Simulation summary

compound; space group; system; theory; remark; result; expt.
SrAgCuGe2; I-4m2; -; PET-OMat-S (machine-learned potential); -; min. optical phonon freq. at Γ (imag. as negative) 60.68 cm^-1; -
Sr2Sb2O7 weberite; -; (001)-plane biaxial strain: -0.8%; GGA-PBEsol; -; average volume per atom 13.5 Å³ per atom; -
orthorhombic Ta2TiW5; Pmm2; -; GGA-PBEsol; -; bulk modulus B_0 259 GPa; -
cubic Fe; Fm-3m; -; PET-OMAD-S (machine-learned potential); -; "longitudinal sound velocity v_l (polycrystalline) 7.743 km/s; polycrystalline transverse sound velocity 4.584 km/s; Debye temperature from elastic constants 705.0 K"; "Fe (Im-3m): longitudinal speed of sound 5.85 km/s (293 K, isotropic solid), Debye temperature 470 K (compiled low-temperature limit); Fe (bcc, Im-3m): transverse speed of sound 3.25 km/s (298 K)"
orthorhombic CaCdCu4O6; Pmm2; (100)-plane biaxial strain: +3%; HSE12s; -; "electronic DOS in a window of about ±0.4 eV centered on the Fermi energy 0.214 states/eV per atom; strain energy 7.849 meV atom⁻¹; ⟨σ_∥⟩ (tension positive) 3.399 GPa"; -
orthorhombic BaTeI; Immm; -; r2SCAN meta-GGA; -; average volume per atom 44.7 Å³ per atom; -
trigonal BiSbSSe2; P3m1; lattice parameters set to InSbSSe2 values; DFT-LDA; -; min. optical phonon freq. at Γ (imag. as negative) 58.15 cm^-1; -
SnHfO3; R3m; -; SG4; -; average volume per atom 14.0 Å³ per atom; -
LaSc2Ga2; I4/mmm; -; GGA-PBEsol; without LO-TO splitting; highest optical phonon frequency at Γ 236 cm^-1; -
Ga2PSb; P3m1; -0.5% uniaxial strain along [1-100]; r2SCAN meta-GGA; -; average volume per atom 24.3 Å³ per atom; -
tetragonal Hf2NbRu2Cu; P4mm; -; GGA-PBEsol; -; average volume per atom 16.0 Å³ per atom; -
tetragonal Ba2Ca6ZnAg3; I4mm; -; r²SCAN+SOC; -; electronic DOS in a window of about ±0.4 eV centered on the Fermi energy 0.827 states/eV per atom; -
monoclinic SnGe3S8; C2; -; r2SCAN meta-GGA; -; "hole effective mass (harmonic mean over directions) 0.726 m_0; Γ-point frequency of the computational cell's topmost phonon branch 412.3 cm^-1; enthalpy of mixing ΔH_mix from the I-42d end members GeS2 and SnS2 -0.297 meV atom⁻¹"; -
monoclinic Ba4AsSbBr2; P2/m; -; HSE06 hybrid DFT; doubtful; hole effective mass (harmonic mean over directions) 0.785 m_0; -
tetragonal LuScCu2O2Te2; P4mm; -; HSE06 hybrid DFT; -; computed lowest direct bandgap 2.003 eV; -
tetragonal Zr2InAl; P4/mmm; (100)-plane biaxial strain: +1%; DFT-LDA; -; average volume per atom 19.7 Å³ per atom; -
tetragonal GaAlPN; P-4m2; -; PET-OMAD-S (machine-learned potential); -; average volume per atom 15.1 Å³ per atom; -
orthorhombic HfNb3Ta4Ge4; Amm2; -; GGA-PBEsol; -; enthalpy of formation -0.44 eV per atom; -
rhombohedral CsRbCdSnCl6; R3; -; GGA-PBEsol; -; "average high-frequency dielectric constant 3.949; long-wavelength refractive index n_∞ averaged over polarisation directions 1.987"; -
monoclinic NbMoSi4; C2/m; 1.5 GPa; optB88-vdW; -; electronic DOS in a window of about ±0.2 eV centered on the Fermi energy 0.277 states/eV per atom; -
orthorhombic Ti3Nb3Si4; Amm2; -; HSE06 hybrid DFT; -; electronic DOS in a window of about ±0.2 eV centered on the Fermi energy 0.267 states/eV per atom; -
trigonal Hg5MgS4Te2; P3m1; -; GGA-PBEsol; -; min. optical phonon freq. at Γ (imag. as negative) 14.65 cm^-1; -
monoclinic TlGaCl2F4; C2/m; -; HSE06 hybrid DFT; -; computed energy gap 2.59 eV; -
cubic AlScIrPt; F-43m; lattice parameters set to MgScIrPt values; HSE06 hybrid DFT; -; computed energy gap 0.00 eV; -